Calculated properties

| Formula | Space group | System | Method | Result | experiment |
|---|---|---|---|---|---|
| Co7Al | Fm-3m | +0.75% uniaxial strain along [001] | r2SCAN | net magnetization 1.5 μ_B/atom | - |
| ZrTiAs | I4/mmm | at 15 GPa | r²SCAN+SOC | atomic volume 16 Å^3/atom | - |
| AlGeO3 | P-31m | at 2.5 GPa | G0W0+BSE | RI at 589 nm (incl. excitons) 1.811 | - |
| Cs2HgSe | Fm-3m | - | rSCAN | calculated band gap 2.0 eV | - |
| Co3NiSi8 | Pm-3m | +4.5% biaxial strain in the (110) plane | r2SCAN | density of states within about 0.4 eV of the Fermi energy 0.291 states/eV per atom; E_strain 44.73 meV per atom; average in-plane stress (tensile positive) 11.34 GPa | - |
| KLi2VO4 | I-42m | - | SevenNet-l3i5 (machine-learned potential) | Voigt–Reuss–Hill shear modulus 26.69 GPa; VRH-averaged elastic modulus E 68.14 GPa; C11 99.58 GPa; C12 41.73 GPa; C13 32.83 GPa; C33 60.56 GPa | - |
| ScCoIr2B2 | Cccm | +1% biaxial strain in the (010) plane | HSE06 | atomic volume 12 Å^3/atom | - |
| SnPb3STe3 | Pmm2 | - | PBEsol | E_form -0.4 eV/atom | - |
| RbY2InS4 | P-6m2 | +2% biaxial strain in the (11-20) plane | optB88-vdW | E_strain 5.763 meV per atom; average in-plane stress (tensile positive) 1.791 GPa | - |
| Ti2CrN | R-3m | - | r²SCAN-L | density of states within about 0.2 eV of the Fermi energy 0.782 states/eV per atom; average Fermi velocity 2.611 10⁵ m/s; spin polarization near the Fermi level -22.43 %; maximum spin magnetic moment on a single atom 2.238 μB | - |
| Ni2TaAl3 | Cmmm | - | PBEsol | calculated band gap 0.0 eV | - |
| LaYMo2B2N2 | P4mm | - | PET-OMat-S (machine-learned potential) | atomic volume 14 Å^3/atom | - |
| diamond (carbon) | - | - | r2SCAN | atomic volume 6 Å^3/atom | volume = 5.67 Å³/atom (313 K, diffraction) |
| KAlSeTe | I212121 | +1.2% uniaxial strain along [010] | PBEsol | static dielectric constant 10 | - |
| TeN2 | Fd-3m | - | PET-OMAD-S (machine-learned potential) | atomic volume 31 Å^3/atom | - |
| Lu2Se3 | P-3m1 | - | PBEsol | static dielectric constant 14 | - |